Computed values

Calculations on AgCuIn4 (space group #123) with HISS yield a calculated energy gap of 0.0 eV. Calculations on Cd3S2Se4Zn3 (space group #8) with DFT-r2SCAN yield a calculated energy gap of 1.5 eV. Calculations on AlAsGa2P2 (space group #8) with sX-LDA yield a calculated energy gap of 1.7 eV. With DFT-r2SCAN, we obtain for AgAlZr2 (space group #123) a calculated energy gap of 0.0 eV. With PBE0, we obtain for AlBiO6Zn2 (space group #146) (-3% biaxial strain in the (11-20) plane, other dimensions held) a calculated energy gap of 3.4 eV. With r²SCAN+D3(BJ), we obtain for At2Zn (space group #15) a calculated energy gap of 2.4 eV. With RS-DDH, we obtain for CaGa2As2O7 (space group R32) a calculated energy gap of 6.6 eV. Calculations on Zn5HgO6 (space group C2/m) with DFT-HSE06 yield a calculated energy gap of 1.1 eV. With DFT-HSE06, we obtain for O6PSbSr (space group #149) a calculated energy gap of 5.4 eV. With evGW0@PBEsol, we obtain for SrSn4Se2S3 (space group Immm) (on the lattice of SrPb4Se2S3) a calculated energy gap of 0.6 eV. With DFT-r2SCAN, we obtain for N2TeZr2 (space group #194) (at 5 GPa) a calculated energy gap of 0.0 eV. With r²SCAN+SOC, we obtain for Fr2ZnF5 (space group P4/mmm) (-2% uniaxial strain along [110]) a calculated energy gap of 0.0 eV. With DFT-r2SCAN, we obtain for NaAgLiSb (space group P63mc) (+1% biaxial strain in the (0001) plane, other dimensions held) (remark: doubtful: the gap is so narrow that the bands may be crossed or inverted) a calculated energy gap of 0.1 eV. With DFT-HSE06, we obtain for AsKSr (space group #216) a calculated energy gap of 1.7 eV. With DD-RSH-CAM, we obtain for Be2Mg2Se3Te (space group R3m) (+2% uniaxial strain along [1-100]) a calculated energy gap of 2.6 eV. With DFT-HSE06, we obtain for HfIr2Ga (space group I4/mmm) (-2.4% biaxial strain in the (001) plane, other dimensions held) a calculated energy gap of 0.0 eV. With DFT (LDA), we obtain for antifluorite GeMg2 (remark: doubtful: the gap is so narrow that the bands may be crossed or inverted) a calculated energy gap of 0.1 eV. Experiment gives GeMg2 (Fm-3m) a band gap of 0.54 eV (polycrystal). With DD-r²SCANH+SOC, we obtain for ordered Rb0.5K0.5Sr0.5Ca0.5Sb (space group #25) a calculated energy gap of 2.5 eV. With DFT-HSE06, we obtain for Sr4Ti3O10 (space group I4/mmm) (-0.5% biaxial strain in the (001) plane) a calculated energy gap of 3.3 eV. As measured, Sr4Ti3O10 (I4/mmm) has a band gap of 3.39 eV (film, 49.3 nm, in the basal plane, ellipsometry and reflectivity). With DFT-HSE06, we obtain for CuSi (space group #221) a calculated energy gap of 0.0 eV. Calculations on In2SY2 (space group #166) (+1% biaxial strain in the (0001) plane) with r²SCAN+D3(BJ) yield a calculated energy gap of 0.0 eV. Calculations on NbW (space group #65) (at 2.5 GPa) with DFT-HSE06 yield a calculated energy gap of 0.0 eV. With HSE12s, we obtain for CGa2Hf4N (space group #164) a calculated energy gap of 0.0 eV. Calculations on CoNi4Pd (space group #65) (+1.5% biaxial strain in the (001) plane) with DFT-HSE06 (remark: doubtful: it relaxed to a cell whose proportions differ from the given one's by over 8%) yield a calculated energy gap of 0.0 eV.